First-principles data

Task: estimate the DFT (r2SCAN) result for Pd₅Li₂P₃ in C2/c.
Answer: average volume per atom 15.3 Å^3/atom

Q: What does DFT (r2SCAN) give for Ti₂CS in P6₃/mmc?
A: The average volume per atom is 12.5 Å^3/atom.
Experiment gives Ti2CS (P63/mmc) a volume of 12.49 Å³/atom (diffraction).

Task: estimate the DFT (r2SCAN) result for GaTi₆C₄ in Cmcm.
Answer: average volume per atom 12.0 Å^3/atom

Q: What does DFT (r2SCAN) give for NaNb6Te8 in P-3?
A: The average volume per atom is 24.7 Å^3/atom.

Q: What does DFT (r2SCAN) give for B20 CoGe in P213?
A: The average volume per atom is 12.1 Å^3/atom.

Q: What does DFT (r2SCAN) give for Y3GaO6 in Cmc21?
A: The average volume per atom is 13.3 Å^3/atom.

Q: What does DFT (r2SCAN) give for Ni₂LuB₂C in I4/mmm?
A: The average volume per atom is 10.4 Å^3/atom.

Q: What does DFT (r2SCAN) give for Mn6CoRu in Cmmm?
A: The average volume per atom is 13.5 Å^3/atom.

Q: What does DFT (r2SCAN) give for fcc Co?
A: The average volume per atom is 10.8 Å^3/atom.
In the lab, Co (Fm-3m) shows a volume of 11.17 Å³/atom (diffraction).

Q: What does r2SCAN+rVV10 give for GaSc₅Te₄ in R-3m?
A: The average volume per atom is 24.5 Å^3/atom.

Task: estimate the DFT (r2SCAN) result for HfY₄N₅ in I4.
Answer: average volume per atom 13.9 Å^3/atom

Task: estimate the r2SCAN+rVV10 result for SiTe in R3m.
Answer: average volume per atom 24.7 Å^3/atom

Q: What does DFT (r2SCAN) give for La₈GeP₅ in I-4?
A: The average volume per atom is 26.8 Å^3/atom.

Q: What does DFT (r2SCAN) give for C49 HfSi₂?
A: The average volume per atom is 16.2 Å^3/atom.
When it is measured, the volume is 16.23 Å³/atom (diffraction).

Task: estimate the DFT (r2SCAN) result for Ti₆Ge₅ in Ibam.
Answer: average volume per atom 15.9 Å^3/atom
When it is measured, the volume is 16.00 Å³/atom (diffraction).

Q: What does DFT (r2SCAN) give for HfCs₂Te₃O₁₂ in R-3m?
A: The average volume per atom is 15.3 Å^3/atom.

Q: What does DFT (r2SCAN) give for In₃ZnZr₂ in Cmmm?
A: The average volume per atom is 20.8 Å^3/atom.

Q: What does DFT (r2SCAN) give for HfPtZn2 in Cmcm?
A: The average volume per atom is 16.2 Å^3/atom.

Task: estimate the DFT (r2SCAN) result for full-Heusler FeCo₂Ge.
Answer: average volume per atom 11.6 Å^3/atom

Q: What does DFT (r2SCAN) give for Ta₂Si in I4/mcm?
A: The average volume per atom is 16.0 Å^3/atom.

Q: What does DFT (r2SCAN) give for HfMnGe in P-62m?
A: The average volume per atom is 16.6 Å^3/atom.

Q: What does DFT (r2SCAN) give for Ba6ZrS8 in Fm-3m?
A: The average volume per atom is 33.2 Å^3/atom.

Q: What does DFT (r2SCAN) give for Hf₈CN₄ in R-3m?
A: The average volume per atom is 14.4 Å^3/atom.

Q: What does DFT (r2SCAN) give for monoclinic NbAlO₄?
A: The average volume per atom is 11.8 Å^3/atom.

Task: estimate the DFT (r2SCAN) result for NaNi4Zn8 in I4/mmm.
Answer: average volume per atom 13.6 Å^3/atom

Q: What does DFT (r2SCAN) give for AlFeSc in Amm2?
A: The average volume per atom is 16.2 Å^3/atom.

Q: What does DFT (r2SCAN) give for η2-CuAl in C2/m?
A: The average volume per atom is 13.7 Å^3/atom.
In experiments on it, the volume is 14.03 Å³/atom (diffraction).

Task: estimate the DFT (r2SCAN) result for L12 AlPt₃.
Answer: average volume per atom 14.7 Å^3/atom

Q: What does r2SCAN+rVV10 give for Ga4AlAs5 in R3m?
A: The average volume per atom is 22.5 Å^3/atom.

Q: What does DFT (r2SCAN) give for NbNiB3 in Cmcm?
A: The average volume per atom is 8.8 Å^3/atom.

Task: estimate the DFT (r2SCAN) result for Cu₄PdCa in P-6m2.
Answer: average volume per atom 15.3 Å^3/atom

Q: What does r2SCAN+rVV10 give for TaHfSe₄ in C2/m?
A: The average volume per atom is 23.5 Å^3/atom.